Within r2SCAN, cubic NiZnP (space group F-43m) is found to have a mean density of states in a window of roughly ±0.2 eV centred on E<sub>F</sub> of 0.513 states/eV per atom, an average Fermi velocity of 5.800 10⁵ m/s, a direction-averaged Drude plasma frequency of 5.923 eV and a product of resistivity and electron mean free path, averaged over directions of 8.505 10⁻¹⁶ Ω m².

tetragonal CdAgAsS<sub>4</sub> (space group I-4) (keeping the AgZnAsS<sub>4</sub> lattice) was studied in revPBE0, where its calculated minimum direct band gap equals 3.412 eV.

Within r2SCAN, tetragonal PdCuAu<sub>6</sub>Sc<sub>4</sub> (space group I4mm) is found to have a softest optical mode frequency at q = 0 (negative if unstable) of 46.79 cm-1.

Within HSE06, monoclinic AuAg<sub>2</sub>Pd<sub>6</sub>Mg<sub>3</sub> (space group C2/m) ((001) in-plane biaxial strain of +1.6%, no out-of-plane cell relaxation) is found to have a mean density of states in a window of roughly ±0.4 eV centred on E<sub>F</sub> of 0.215 states/eV per atom, a strain energy of 6.892 meV per atom and an average in-plane normal stress (+ tensile, − compressive) of 4.119 GPa.

Within r2SCAN, orthorhombic Cd<sub>3</sub>HgO<sub>4</sub> (space group Pmmm) (uniaxial [010] strain of +3%) is found to have a strain energy of 3.517 meV per atom and a longitudinal stress in uniaxial tension (+) or compression (−) of 2.852 GPa.

Within HSEsol, MgCdSe2 (space group P4/mmm) (remark: without LO-TO splitting) is found to have an ω<sub>max</sub>(Γ) of 183 cm-1.

2H-tantalum disulfide (uniaxial [11-20] strain of +3%) was studied in BEEF-vdW, where its V/N equals 21.4 Å3/atom. As measured, unstrained TaS2 (P63/mmc) has a volume of 19.18 Å³/atom (diffraction).

Pb6S5 (space group C2/m) was studied in r2SCAN, where its V/N equals 27.8 Å3/atom.

Within HSE12s, MnPtNi4 (space group Cmmm) is found to have a calculated energy gap of 0.00 eV.

Within SevenNet-0 (machine-learned potential), monoclinic YGdO<sub>2</sub>F<sub>2</sub> (space group C2/m) is found to have a G<sub>VRH</sub> of 55.35 GPa, an E<sub>Hill</sub> of 143.7 GPa, a max. Γ phonon freq. (computed cell) of 522.9 cm-1, a mixing enthalpy with respect to R-3m GdOF and R-3m YOF of 1.565 meV per atom, a ν<sub>H</sub> of 0.298 and a longitudinal wave velocity of the polycrystalline aggregate of 5.521 km s⁻¹.

Within r2SCAN, TaNi2P2 (space group P-3m1) is found to have an e-ph resistivity at room temperature (I ∥ ab) of 25.28 micro-ohm cm, a phonon-limited resistivity along the c axis at room temperature of 18.70 micro-ohm cm, an EPC constant λ of 0.476 and an electron mean free path at room temperature of 4.764 nm.

Within HSE06, tetragonal CrTi<sub>4</sub> (space group I4/m) is found to have a mean density of states in a window of roughly ±0.2 eV centred on E<sub>F</sub> of 0.725 states/eV per atom.

Within Hartree-Fock, cubic nickel orthosilicate (Ni<sub>2</sub>SiO<sub>4</sub>) (space group Fd-3m) is found to have a largest on-site spin moment of 1.903 μB. As measured, Ni2SiO4 (Pnma) has an ordered moment of 2.08 μB (for Ni, the larger of two sites' moments, at 2 K, by neutron diffraction, on a powder).

rhombohedral CrVZr<sub>2</sub> (space group R-3m) (keeping the Zr<sub>2</sub>VMo lattice) was studied in LDA, where its mean density of states in a window of roughly ±0.4 eV centred on E<sub>F</sub> equals 1.517 states/eV per atom, its spin polarization near the Fermi level equals -25.14 % and its largest on-site spin moment equals 1.773 μB.

Within HSE06, tetragonal AgRuNb<sub>2</sub> (space group P4/mmm) (keeping the Nb<sub>2</sub>RuNi lattice) is found to have a calculated energy gap of 0.00 eV.

trigonal Cu<sub>8</sub>Ru<sub>3</sub>Ni (space group P-3m1) (keeping the Co<sub>3</sub>NiCu<sub>8</sub> lattice) was studied in HSE06, where its softest optical mode frequency at q = 0 (negative if unstable) equals 95.02 cm-1.

2H-tungsten diselenide (biaxially strained by +1.5% in the (0001) plane) was studied in r²SCAN+D3(BJ), where its a-axis lattice constant equals 3.349 Å, its lattice parameter c equals 12.99 Å, its crystallographic density D<sub>x</sub> equals 8.996 g/cm3, its average nearest-neighbor distance ⟨d<sub>NN</sub>⟩ equals 2.541 Å, its minimum first-shell coordination distance d<sub>min</sub> of Se equals 2.541 Å and its maximum distance from Se to its first-shell neighbors equals 2.541 Å. When unstrained WSe2 (2H, P63/mmc) is measured, the density is 9.35 g/cm³. When unstrained WSe2 (hexagonal, P63/mmc) is measured, a = 3.28, c = 12.98 Å.

Within LDA, LiMgTeI (space group R3m) is found to have a softest optical mode frequency at q = 0 (negative if unstable) of 31.49 cm-1.

cubic AlPtRuMn (space group F-43m) was studied in LDA, where its magnetic moment equals 1.00 μB per atom.

Within revTPSS, hexagonal Mg<sub>5</sub>Si (space group P-62m) is found to have a V/N of 20.7 Å3/atom.

tetragonal Ta<sub>2</sub>V (space group I4/mmm) was studied in PET-OMat-S (machine-learned potential), where its heat of formation equals 0.03 eV/atom.

Within WC, cubic RuHf<sub>3</sub>CN<sub>3</sub> (space group Pm-3m) (keeping the Hf<sub>3</sub>ZrCN<sub>3</sub> lattice) is found to have a mean density of states in a window of roughly ±0.2 eV centred on E<sub>F</sub> of 0.435 states/eV per atom and a largest on-site spin moment of 0.000 μB.

ZnSb (space group P-1) was studied in HSE06, where its mean density of states in a window of roughly ±0.2 eV centred on E<sub>F</sub> equals 0.041 states/eV per atom.

trigonal InSnRbBr<sub>6</sub> (space group P312) was studied in HISS, where its V/N equals 39.5 Å3/atom.

SrTaNO2 (space group P4mm) was studied in HSE06, where its crystallographic density D<sub>x</sub> equals 7.756 g/cm3, its average nearest-neighbor distance ⟨d<sub>NN</sub>⟩ equals 2.080 Å, its a-axis lattice constant equals 3.969 Å, its lattice parameter c equals 4.275 Å and its mean bond length between the Sr site and its 12 nearest neighbours equals 2.891 Å.

Within r2SCAN, CsRb2InBr3Cl (space group Pm) (+1.6% biaxial strain in the (001) plane, other dimensions held) is found to have a softest optical mode frequency at q = 0 (negative if unstable) of -25.20 cm-1, an average high-frequency dielectric constant of 2.784 and a directionally averaged long-wavelength refractive index of 1.669.

trigonal HfAgKF<sub>6</sub> (space group P312) was studied in optB88-vdW, where its calculated minimum direct band gap equals 3.252 eV.

Within r2SCAN, Rh2AgZn3 (space group P4/mmm) is found to have a heat of formation of -0.35 eV/atom.

tetragonal CaGeAs<sub>2</sub> (space group I-42d) was studied in OFR2, where its V/N equals 24.8 Å3/atom.

tetragonal NiCa<sub>2</sub> (space group I4/mcm) was studied in PBEsol, where its softest optical mode frequency at q = 0 (negative if unstable) equals -94.58 cm-1.

Mg2ScPd2 (space group C2/m) was studied in PBEsol, where its softest optical mode frequency at q = 0 (negative if unstable) equals 84.59 cm-1.

Within PBEsol, cubic CrW<sub>3</sub> (space group Fm-3m) is found to have a heat of formation of 0.06 eV/atom.